Task: estimate the GFN1-xTB (tight binding) result for GeSn9 (space group R3m).
Answer: lowest optical phonon frequency at Γ (imaginary shown as negative) 22.91 1/cm

Q: What does WC+SOC give for AgIn (space group P-6m2) (+1.5% biaxial strain in the (0001) plane)?
A: The electronic DOS in a window of about ±0.2 eV centered on the Fermi energy is 0.298 states/eV per atom and the ⟨vF⟩ is 11.24 10⁵ m/s.

Task: estimate the GFN1-xTB (tight binding) result for InGaPAs (space group R3m) (+1% biaxial strain in the (0001) plane).
Answer: average volume per atom 24.7 Å3/atom

Q: What does DFT-PBE give for ZrTaSiGe (space group Pmmm)?
A: The electronic DOS in a window of about ±0.2 eV centered on the Fermi energy is 0.453 states/eV per atom.

Q: What does PET-OMat-S+D3(BJ) (machine-learned potential) give for vacancy-ordered double perovskite Cs2SnBr6 (space group Fm-3m)?
A: The heat of formation is -1.56 eV/atom.

Task: estimate the DFT-PBEsol result for Ni3S4 (space group Fd-3m).
Answer: calculated energy band gap 0.00 eV

Task: estimate the DFT-PBEsol result for Mn (space group Fm-3m).
Answer: average volume per atom 10.4 Å3/atom
As measured, Mn (I-43m) has a volume of 12.20 Å³/atom (diffraction).

Task: estimate the DFT-r2SCAN result for PtAg6CuAl8 (space group Pmmm).
Answer: electronic DOS in a window of about ±0.4 eV centered on the Fermi energy 0.315 states/eV per atom

Q: What does PET-OMat-S (machine-learned potential) give for ZrTa2N3 (space group C2/m)?
A: The average volume per atom is 11.2 Å3/atom.

Task: estimate the DFT-r2SCAN result for CuIn2Al3O8 (space group Cm).
Answer: maximum spin magnetic moment on a single atom 0.072 μ_B

Q: What does DFT-PBE give for V2Se5 (space group I4/mmm) (at 4 GPa)?
A: The average volume per atom is 31.5 Å3/atom.

Q: What does DFT-r2SCAN give for Pd5TlAs (space group P4/mmm) (-2% uniaxial strain along [100])?
A: The electronic DOS in a window of about ±0.2 eV centered on the Fermi energy is 0.154 states/eV per atom, the E(ε) − E(0) is 1.813 meV per atom and the uniaxial tensile stress (negative in compression) is -1.785 GPa.

Q: What does DFT-PBEsol give for Sn (space group P63/mmc)?
A: The Debye characteristic temperature from elastic data is 201.3 K.
When Sn (I41/amd) is measured, the Debye temperature is 200 K (compiled low-temperature limit).

Q: What does DFT-PBEsol give for HfZr2TiO8 (space group C222) (+1.6% uniaxial strain along [001])?
A: The average volume per atom is 13.4 Å3/atom.

Q: What does PBE+D3 give for CsSrI3 (space group Pm-3m)?
A: The calculated smallest valence-to-conduction band gap at the same k-point is 3.947 eV.

Q: What does DFT (LDA) give for RhCoAl2 (space group Fm-3m) (remark: without LO-TO splitting)?
A: The maximum zone-center phonon frequency (no LO-TO splitting) is 365 1/cm.